Simulation summary

Within r²SCAN, silver at the zinc position in LiZn3 (space group P63/mmc) (16.7% Ag doping) is found to have a lattice constant a of 5.480 Å, a lattice constant c of 4.382 Å, a mean distance from the doped site to its 12 nearest neighbours of 2.730 Å and a change in volume per atom of 3.509 %.
ordered ZnSe0.2Te0.8 (space group R3m) was studied in r²SCAN, where its lattice constant a equals 4.263 Å, its lattice constant c equals 52.14 Å, its density equals 5.561 g/cm³, its mean distance to the nearest neighbour equals 2.585 Å and its shortest distance between two atoms equals 2.456 Å.
Zinc at the gallium position (site 2 of 3) in ordered Ga0.375Al0.625As (space group P3m1) (1 out of 9) was studied in PBE, where its lattice constant a equals 4.045 Å, its lattice constant c equals 26.75 Å, its mean distance from the doped site to its 4 nearest neighbours equals 2.478 Å and its change in volume per atom equals -0.161 %.
SnGeSi (space group Cm) was studied in PBE, where its lattice constant a equals 13.89 Å, its lattice constant b equals 4.206 Å, its lattice constant c equals 5.970 Å, its density equals 4.616 g/cm³, its mean distance to the nearest neighbour equals 2.499 Å and its β of the conventional cell equals 115.1 °.
Lead at the indium position in ordered In0.5Ga0.5Se (space group Pmn21) (12.5% Pb doping) was studied in PBEsol, where its lattice constant a equals 3.985 Å, its lattice constant b equals 4.361 Å, its lattice constant c equals 10.78 Å, its mean distance from the doped site to its 4 nearest neighbours equals 2.839 Å and its change in volume per atom equals -0.942 %.
Arsenic at the bismuth position (site 1 of 2) in Au2InSnBi2 (space group R3m) (25% As doping) was studied in PBEsol, where its lattice constant a equals 4.672 Å, its lattice constant c equals 23.99 Å, its mean distance from the doped site to its 4 nearest neighbours equals 2.825 Å and its change in volume per atom equals -3.791 %.
Silicon at the aluminum position (site 1 of 2) in AlBAs2 (space group P-4m2) (8.33% Si doping) was studied in PBEsol, where its lattice constant a equals 3.654 Å, its lattice constant c equals 16.02 Å, its mean distance from the doped site to its 4 nearest neighbours equals 2.355 Å and its change in volume per atom equals -0.514 %.
Within PBEsol, RuIr (space group P4/mmm) is found to have a lattice constant a of 2.683 Å and a lattice constant c of 3.805 Å.
Within PBEsol, Sn2GeSi (space group P3m1) is found to have a lattice constant a of 4.271 Å and a lattice constant c of 14.00 Å.
Within PBEsol, B2 CoAl is found to have a lattice constant a of 2.822 Å. In the lab, it shows a = 2.85 Å (CsCl type).
Within LDA, zinc at the gallium position in GaAl2P3 (space group P3m1) (1 out of 4) is found to have a lattice constant a of 3.820 Å, a lattice constant c of 9.422 Å, a mean distance from the doped site to its 4 nearest neighbours of 2.327 Å and a change in volume per atom of -0.323 %.
Mo3CrN4 (space group P-6m2) was studied in PBEsol, where its lattice constant a equals 2.790 Å and its lattice constant c equals 11.07 Å.
Within PBEsol, phosphorus at the oxygen position (site 2 of 3) in SnSi2O6 (space group C2) (1 out of 24) is found to have a lattice constant a of 9.113 Å, a lattice constant b of 5.043 Å, a lattice constant c of 5.735 Å, a mean distance from the doped site to its 2 nearest neighbours of 2.213 Å and a change in volume per atom of 3.297 %.
Ag3Zn3Sn2 (space group Pm) (with -0.5% equibiaxial strain parallel to (010) in the ordered crystal's frame) was studied in PBEsol, where its lattice constant a equals 5.566 Å, its lattice constant b equals 4.316 Å and its lattice constant c equals 6.093 Å.
ordered Si0.5Ge0.5 (space group Cm) was studied in PBEsol, where its lattice constant a equals 12.99 Å, its lattice constant b equals 3.924 Å and its lattice constant c equals 9.596 Å.
Within PBE, nickel at the iron position in KFeTe2 (space group C2/c) (+3% biaxial strain in the (010) plane, 1/8 doping) is found to have a lattice constant a of 8.035 Å, a lattice constant b of 12.32 Å, a lattice constant c of 6.110 Å, a mean distance from the doped site to its 4 nearest neighbours of 2.519 Å and a change in volume per atom of -1.040 %.
FePd (space group R-3m) was studied in PBE, where its lattice constant a equals 2.727 Å, its lattice constant c equals 13.04 Å, its density equals 9.627 g/cm³, its mean distance to the nearest neighbour equals 2.684 Å and its shortest distance between two atoms equals 2.684 Å.
ordered Hg0.5Zn0.5O (space group R3m) was studied in PBEsol, where its lattice constant a equals 3.321 Å and its lattice constant c equals 17.79 Å.
Within r²SCAN, tantalum at the niobium position in NbPt2Si3 (space group Pmc21) (1 out of 4) is found to have a lattice constant a of 3.554 Å, a lattice constant b of 9.358 Å, a lattice constant c of 5.518 Å, a mean distance from the doped site to its 10 nearest neighbours of 2.727 Å and a change in volume per atom of -0.107 %.
MgZnO2 (space group R-3m) was studied in r²SCAN, where its lattice constant a equals 3.001 Å, its lattice constant c equals 14.63 Å, its density equals 5.315 g/cm³, its mean distance to the nearest neighbour equals 2.107 Å and its shortest distance between two atoms equals 2.096 Å.
Within PBE, Al substituting for Si in Mg2SiO4 (space group Fd-3m) (1 in 8) is found to have a lattice constant a of 8.178 Å, a mean distance from the doped site to its 4 nearest neighbours of 1.812 Å and a change in volume per atom of 1.079 %.
Au5Cd8 (space group I-43m) was studied in PBE, where its lattice constant a equals 10.12 Å. In experiments on it, a = 10.03 Å.
Within PBE, K3P (space group P63/mmc) is found to have a lattice constant a of 5.738 Å, a lattice constant c of 10.14 Å, a density of 1.702 g/cm³, a mean distance to the nearest neighbour of 3.322 Å and a shortest distance between two atoms of 3.313 Å. Experimentally, it has a = 5.691, c = 10.05 Å (Na3As type).
Within r²SCAN, arsenic at the sulfur position (site 2 of 4) in ordered Mg0.25Zn0.75S (space group P3m1) (6.25% As doping) is found to have a lattice constant a of 3.852 Å, a lattice constant c of 12.75 Å, a mean distance from the doped site to its 4 nearest neighbours of 2.416 Å and a change in volume per atom of 0.915 %.
Within rev-vdW-DF2, WMoSTe3 (space group P-3m1) is found to have a lattice constant a of 3.444 Å and a lattice constant c of 27.32 Å.
ordered Sc0.5In0.5N (space group P3m1) was studied in PBEsol, where its lattice constant a equals 3.532 Å and its lattice constant c equals 5.455 Å.
Within PBE+D3(BJ), TbLaTe6 (space group Amm2) (remark: not the ground state) is found to have a lattice constant a of 4.323 Å, a lattice constant b of 4.348 Å, a lattice constant c of 25.66 Å, a density of 7.324 g/cm³, a mean distance to the nearest neighbour of 3.129 Å and a mean spacing of the layers of 12.83 Å.
Zinc at the boron position (site 2 of 4) in InAlB4N6 (space group Cm) (1 out of 12) was studied in PBEsol, where its lattice constant a equals 10.89 Å, its lattice constant b equals 2.793 Å, its lattice constant c equals 6.702 Å, its mean distance from the doped site to its 4 nearest neighbours equals 1.945 Å and its change in volume per atom equals 3.739 %.
CoFe2O4 (space group Fd-3m) was studied in PBEsol, where its lattice constant a equals 8.016 Å. When it is measured, a = 8.38 Å.
Within PBE, tin at the antimony position (next to 1 S) in a sheet of ordered Sb2S1.5Te1.5 (1 out of 8) is found to have a lattice constant a of 4.146 Å, a lattice constant b of 7.270 Å, a height between the outermost atoms of 7.452 Å, a mean distance from the doped site to its nearest neighbour of 2.687 Å and a change in area per atom of 1.625 %.
Within PBEsol, lithium at the copper position in TiCuAl4 (space group Cmmm) (1 out of 4) is found to have a lattice constant a of 9.014 Å, a lattice constant b of 11.12 Å, a lattice constant c of 4.338 Å, a mean distance from the doped site to its 10 nearest neighbours of 2.640 Å and a change in volume per atom of 1.035 %.
Within PBEsol, Sc2PCl3 (space group P4/mmm) is found to have a lattice constant a of 5.161 Å and a lattice constant c of 4.944 Å.